RTA (RbTiO(AsO₄))
functional: B3LYP
computed least direct gap: 5.23 eV

B32 LiIn
functional: HSEsol
energy of formation: -0.35 eV per atom

MnPS₃ in C2/m, no. 12
functional: PBE+U
energy of formation: -0.59 eV per atom

tetragonal TlSe
functional: HSE06
computed band gap: 0.88 eV
experiment: band gap = 0.74 eV

α-Gd
functional: HSE06
isotropic shear modulus: 28.0 GPa
isotropic Young's modulus: 67.6 GPa
isotropic Poisson's ratio: 0.206
elastic constant C11: 78.5 GPa
elastic constant C12: 24.2 GPa
elastic constant C13: 14.6 GPa
experiment: shear modulus = 21.8 GPa (α, 298 K), Young's modulus = 56.2 GPa (low reliability), Poisson's ratio = 0.259 (hcp, 300 K), C11 = 67.8 GPa (single crystal), C12 = 25.59 GPa (single crystal, 300 K), C13 = 21.3 GPa (α, hcp, single crystal, 298 K, adiabatic)

Aurivillius-phase SrBi₂Nb₂O₉ in Cmc2₁, no. 36, r2SCAN-optimized structure
functional: HISS
computed band gap: 4.18 eV
experiment: band gap = 3.43 eV (powder, UV-visible absorption edge)

CoGa2O4 in Imma
functional: revPBE+D3
remark: D3 may have made this false
volume: 10.4 Å³ per atom

praseodymium ruthenium phosphide (PrRu₄P₁₂) in Im3̄, no. 204
functional: HSE06+D3
elastic constant C33: 359 GPa
elastic constant C44: 123 GPa
elastic constant C66: 123 GPa